First-principles data

Compound  Symmetry  System  measured  Method  Result
monoclinic Ba2LuBiAu2Te6  C2/m  -  -  MVS  average electron effective mass 0.35 m₀
monoclinic niobium arsenide NbAs2  C2/m  -1.2% (001) biaxial strain  unstrained NbAs2 (C2/m): volume = 18.01 Å³/atom (295 K, diffraction)  PBEsol  mean atomic volume 17.4 Å³/atom
tetragonal lanthanum copper oxide La2CuO4  I4/mmm  at the lattice parameters of Gd2CuO4  -  PBEsol+DMFT  maximum long-time d-shell magnetic moment in the paramagnetic phase 0.154 Bohr magnetons; maximum equal-time d-shell moment 0.757 Bohr magnetons; quasiparticle mass enhancement 1/Z 1.590
monoclinic intermetallic Mo16AgAu  C2/m  +0.8% [100] uniaxial strain  -  r2SCAN  first-shell Ag bond distance (max.) 3.210 Å; mean ε_trans -0.300 %